| Formula | Symmetry | System | measured | Method | Remark | Result |
|---|---|---|---|---|---|---|
| VMn$_{5}$Al$_{2}$Si$_{10}$ | P2, #3 | double counting: fixed, bands: r2scan, kelvin: 600 | - | r²SCAN+DMFT at 600 K with a fixed double counting | - | relative resistivity variation (assumed scattering rate 1/τ → 0.1/τ) 48 % |
| Ba$_{3}$LaLu$_{2}$ScO$_{9}$ | R3, #146 | - | - | HSE06 | - | calculated energy band gap 4.62 eV |
| Ba$_{7}$Bi$_{8}$O$_{24}$ | P$\bar{4}$m2, #115 | - | - | r2SCAN | - | volume 16.5 Å³/atom |
| La$_{2}$Be$_{2}$SiO$_{7}$ | C2/c, #15 | - | - | HSE06 | - | magnetic moment 0.00 μB/atom |
| PdPtS$_{2}$ | P4$_{2}$/m, #84 | - | - | HSE06 | - | calculated lowest direct bandgap 1.00 eV; density ρ 8.87 g/cm³; E$_{hull}$ (compound itself excluded from the hull) 34 meV atom⁻¹ |
| TiNb$_{2}$(0001) slab | P$\bar{3}$m1, #164 | - | - | r²SCAN+rVV10 | - | E$_{surf}$ 2.34 J/m² |
| Zn$_{5}$Te$_{4}$Se | P3m1, #156 | - | - | MPB, on r²SCAN+rVV10 with the gap of HSE06 | - | minimum waveguide pitch (two guides, λ = 1550 nm) 1427 nm |
| Zn$_{3}$AlPS$_{3}$ | R3m, #160 | - | - | r2SCAN | - | heat of formation -0.91 eV/atom |
| TlDySe$_{2}$ | R$\bar{3}$m, #166 | - | - | HSE06 with spin-orbit coupling where it matters | without spin-orbit coupling | m$_{e}$* 0.66 mₑ |
| Zn(OH)$_{2}$·H$_{2}$O | Cc, #9 | - | - | r2SCAN | - | static dielectric constant 5.2 |
| NdHf3S6 | C2/m | - | - | r²SCAN+rVV10, from the optical spectrum | - | plasma frequency of the conduction electrons 4.22 eV |
| BaSnGe | Pnma, #62 | temperature: 300 | - | r2SCAN | - | c-axis κ$_{lat}$ at 300 K from first-principles Boltzmann transport (r²SCAN) 0.67 W/m-K |
| Ca3Al2Sb4 | Pnnm | - | - | HSE06 | - | calculated lowest direct bandgap 0.59 eV; density ρ 4.17 g/cm³; E$_{hull}$ (compound itself excluded from the hull) 11 meV atom⁻¹ |
| CaNb$_{2}$O$_{6}$ (calcium metaniobate) | P$\bar{3}$, #147 | (01$\bar{1}$2) facet | - | r2SCAN | - | E$_{surf}$ 0.84 J/m² |
| RbBa$_{4}$Zr$_{4}$N$_{8}$F | P4/nmm, #129 | - | - | r2SCAN | - | calculated energy band gap 1.47 eV |
| AgScSe$_{2}$ | P3m1, #156 | temperature: 900, bands: hse06, carriers: electrons, doping: 19 | - | strained cells' stresses (r²SCAN) | - | longitudinal modulus used as AMSET input 86 GPa |
| SrFe4O7 | P312 | - | - | r2SCAN | - | maximum local magnetic moment 3.86 Bohr magnetons; μ$_{0M}$ 0.00 T; ferromagnetic stabilization energy relative to the lowest competing magnetic order -415 meV per magnetic atom |
| CrSi$_{2}$ (chromium disilicide) | I4/mmm, #139 | - | CrSi2 (P6222): bulk modulus 172 GPa (single crystal) | r2SCAN | - | bulk elastic modulus 215 GPa |
| MgPdF$_{6}$ | R$\bar{3}$, #148 | temperature: 300 | - | r2SCAN | - | highest principal lattice thermal conductivity (LTC) at 300 K from an r2SCAN phonon BTE calculation 13.00 W/m-K; direction-averaged phonon thermal conductivity of the isotopically pure crystal at 300 K from the Boltzmann transport equation with r2SCAN 10.42 W/m-K; Γ$_{4ph}$/Γ$_{total}$ of heat-carrying phonons at 300 K (r2SCAN, BTE) 8.9 %; mean free path above which phonons carry half of the heat at 300 K (Boltzmann transport, r²SCAN) 41.3 nm; r2SCAN-BTE κ$_{l}$ ∥ a at 300 K 9.01 W/m-K; lattice thermal conductivity along the b axis at 300 K (BTE, r2SCAN) 9.01 W/m-K |
| Ir2SnSb | Pmc21 | (010) surface | - | r2SCAN | - | E$_{surf}$ 1.33 J/m² |
| K$_{2}$Li$_{2}$Ba$_{4}$Ag$_{4}$Po$_{3}$Te$_{9}$ | Pmm2, #25 | wavelength: 633, thickness: 10 | - | r²SCAN+rVV10, for the best-conducting or the mean polarisation | - | lowest plasmon energy ħω_p (highest-conductivity or averaged polarization) 2.12 eV |
| zinc-blende magnesium selenide | - | - | band gap 4.05 eV (zinc blende, 300 K); MgSe (phase not stated): density 4.21 g/cm³ | HSE06 | - | calculated lowest direct bandgap 3.60 eV; density ρ 3.24 g/cm³; E$_{hull}$ (compound itself excluded from the hull) 6 meV atom⁻¹ |
| Hf$_{2}$TiPt$_{3}$Zn$_{3}$(001) slab | Cmcm, #63 | - | - | r2SCAN | - | electron work function 4.38 eV |
| BaIrP(210) slab | P2$_{1}$3, #198 | - | - | r²SCAN+rVV10 | - | E$_{surf}$ 1.17 J/m² |
| B2 WMo | Pm-3m | (111) surface | - | r2SCAN | - | E$_{surf}$ 3.55 J/m² |
| AgZn$_{2}$Al | Pmm2, #25 | - | - | r2SCAN | - | magnetic moment 0.00 μB/atom |
| Fe$_{2}$Pt$_{2}$O$_{7}$ | P$\bar{1}$, #2 | - | - | r²SCAN+U | - | heat of formation -1.15 eV/atom |
| Ac$_{2}$O$_{2}$Te$_{5}$ | Cmcm, #63 | - | - | rev-vdW-DF2 | - | density ρ 7.13 g/cm³; E$_{hull}$ (compound itself excluded from the hull) 101 meV atom⁻¹; DOS at the Fermi level 0.31 per eV per atom |
| RuOs$_{3}$ | P6$_{3}$/mmc, #194 | - | - | r2SCAN | - | shear modulus μ 263 GPa; Young modulus 649 GPa |
| pyrite-type gold diantimonide | - | wavelength: 633, thickness: 10 | - | r2SCAN | - | minimum plasma energy over polarizations 4.87 eV; intermediate-to-maximum principal plasma frequency ratio 1; optical reflectivity at a wavelength of 633 nm 63 %; −ε′/ε″ (633 nm) 0.11; lightness in CIE L*a*b* colour space 83; CIELAB red–green component 1 |
| CaAl$_{2}$O$_{4}$ (monocalcium aluminate) | P2$_{1}$/c, #14 | - | - | r2SCAN | - | bulk elastic modulus 90 GPa |
| AlSbO$_{4}$ (aluminum antimonate) | Cmm2, #35 | gap: G0W0, wavelength: 589, thickness: 500 | - | r²SCAN with independent particles and G0W0's gap, at long wavelengths | - | zero-frequency IPA refractive index n(0) 1.82; Δn(ω→0) in the IPA 0.078 |